Crystal, Symmetry, Case, Method, V/N [Å³/atom], experimental value
ZnMgCsBO₃Br₂, R3, -, GGA-PBEsol, 24.8, -
K2CdBr2Cl2, C2/m, -0.75% biaxial strain in the (001) plane, LDA, 27.8, -
AgNa₂Cl₃, Immm, -1% (001) biaxial strain, GGA-PBEsol, 21.1, -
CaGe₄O₉, C2, -, HSE, 12.2, -
CaB₂SiO₆, R3̄, -, HSE, 9.4, -
famatinite Cu3SbS4, I-42m, -1% uniaxial strain along [100], r2SCAN+D3(BJ)+SOC, 19.0, unstrained Cu3SbS4 (I-42m): volume = 19.55 Å³/atom (diffraction)
ordered Mg₀.₇₅Hg₀.₂₅Te, P4̄3m, at p = 6 GPa, PBEsol+D3, 29.7, -
Zn₂CdMgS₄, P4̄2m, +1% (001) biaxial strain, PBEsol+D3(BJ), 20.8, -